Calculated properties

## Na4CuTl3 (P-4m2)
PET-OMAD-S (machine-learned potential) results
formation energy from the elements: 0.0 eV/atom

## ThPt2Si2 (I4/mmm)
PET-OMat-S (machine-learned potential) results
remark: without LO-TO splitting
maximum zone-center phonon frequency (no LO-TO splitting): 393 cm-1

## ordered W0.5Mo0.5O3 (P2_1), biaxially strained by -3% in the (001) plane
DFT-PBEsol results
volume per atom: 13 Å^3/atom

## magnesium peroxide (MgO2) (R-3m), strained +1.8% in shear between [1-100] and [0001]
DFT-PBE results
calculated band-gap energy: 2.3 eV
measured: MgO2 (Pa-3): optical gap = 4.41 eV (nanostructure, UV-Vis absorption)

## CuAl3 (Pm-3m)
DFT-PBEsol results
v_t (polycrystal): 3.117 km s⁻¹
Debye temperature from elastic constants: 423.9 K

## ordered Ta0.5Nb0.5Bi (Imm2)
DFT (LDA) results
remark: doubtful
VRH shear modulus G: 54.12 GPa
polycrystalline Young's modulus (Hill): 142.9 GPa
Hill-averaged Poisson ratio: 0.320
longitudinal sound speed in the polycrystalline material: 3.953 km s⁻¹
v_t (polycrystal): 2.034 km s⁻¹
Debye temperature from elastic constants: 242.2 K

## PbZnSeTe (Fmmm)
DFT-r2SCAN results
remark: doubtful: it includes the strain energy of another functional's geometry
formation energy from the elements: -0.1 eV/atom

## ordered Mg0.5Cd0.25Zn0.25S (I-42m), (001)-plane biaxial strain: +2.4%, cell clamped out of plane
DFT (LDA) results
E_strain: 10.71 meV per atom
mean in-plane stress σ_∥ (positive = tensile): 3.109 GPa

## Mg3ZnO4 (Cmmm)
DFT-PBEsol results
remark: without LO-TO splitting
maximum zone-center phonon frequency (no LO-TO splitting): 557 cm-1

## CsNaPdI2Br4 (I-4m2), at 6 GPa
DFT-r2SCAN results
relative volume variation: -19.12 %

## HfTaNbC3 (P-3m1), P-3m1-type order, 33% pairs of dissimilar atoms
LAK results
calculated band-gap energy: 0.0 eV

## Pb2TeO5 (C2/m)
DFT-r2SCAN results
formation energy from the elements: -1.2 eV/atom

## La2CrO6 (I-42m)
DFT-PBE results
unit-cell edge length a: 4.299 angstrom
c lattice constant: 15.61 angstrom
crystal density: 4.903 g/cm3
mean nearest-neighbour (NN) spacing: 2.000 angstrom
minimum first-shell distance around La: 2.434 angstrom
first-shell La bond distance (max.): 2.465 angstrom

## ordered MgS0.25Se0.25Te0.5 (P-42m)
DFT-r2SCAN results
electron effective mass m*: 0.27 mₑ

## ZnMn2Te4 (Fd-3m)
MACE-MPA-0 (machine-learned potential) results
volume per atom: 28 Å^3/atom

## Rb3Cl2I (P-6m2), fixed K3Cl2I cell
HSE06@PBE results
calculated band-gap energy: 4.8 eV

## B5AlN6 (R3)
DFT-PBEsol results
volume per atom: 7 Å^3/atom

## CrTi2HfN4 (Pmmm)
DFT-PBEsol results
volume per atom: 10 Å^3/atom

## AuGaTe2 (R3m)
PW91 results
electronic DOS in a window of about ±0.2 eV centered on the Fermi energy: 0.275 states/eV per atom

## Li2MgSn (Fm-3m)
DFT (LDA) results
volume per atom: 17 Å^3/atom

## Au2CuInSb (P3m1)
DFT-r2SCAN results
electronic DOS in a window of about ±0.2 eV centered on the Fermi energy: 0.329 states/eV per atom

## B2 MnZn (Pm-3m)
DFT-PBEsol results
volume per atom: 13 Å^3/atom
measured: volume = 14.47 Å³/atom (diffraction)

## SrAg4Bi2 (R-3m)
PW91 results
electronic DOS in a window of about ±0.2 eV centered on the Fermi energy: 0.169 states/eV per atom

## Ba2TiSnO6 (Pmm2)
DFT-PBEsol results
calculated band-gap energy: 2.0 eV